Calculated properties

According to GGA-PBEsol, CaTlSbBr2Cl4 [C2] (+1.5% uniaxial strain along [001]) has a volume of 33.3 Å^3/atom.

At the mBEEF level, NaCl-type SrS (uniaxial [111] strain of +1.6%) shows a calculated band gap of 3.34 eV. Measurements on unstrained SrS (Fm-3m) find a band gap of 4.1 eV.

According to MS-PBEl, SrZnSi [P63/mmc] (on the lattice of BaZnSi) has a N(E) within ~0.2 eV of EF of 0.281 states/eV per atom.

According to AM05, tetragonal Sc4Nb4SnGe3 [I4mm] has a N(E) within ~0.4 eV of EF of 0.781 states/eV per atom.

At the r²SCAN level, orthorhombic FrPtH2 [Cmcm] shows a density ρ of 7.495 g/cm³, an average nearest-neighbor distance of 2.088 Å, a cell parameter a of 5.896 Å, a b lattice parameter of 11.76 Å, a c of 5.369 Å and an average bond length from Pt to its 4 closest atoms of 1.773 Å.

According to r²SCAN, InAl2PAs2 [P3m1] (+2% uniaxial strain along [0001], other dimensions held) has a calculated Eg (direct) of 1.274 eV.

According to GGA-PBEsol, monoclinic Ba6BiSb2Br3 [C2/m] has a heat of formation of -1.56 eV atom⁻¹.

At the HISS level, alpha′-Ag3In [Pm-3m] (+1% uniaxial strain along [111], other dimensions held) (remark: doubtful: the k-mesh, or the interpolation on it, may be too coarse) shows a strain energy per atom of 0.903 meV per atom and a uniaxial normal stress (compression negative) of 1.486 GPa.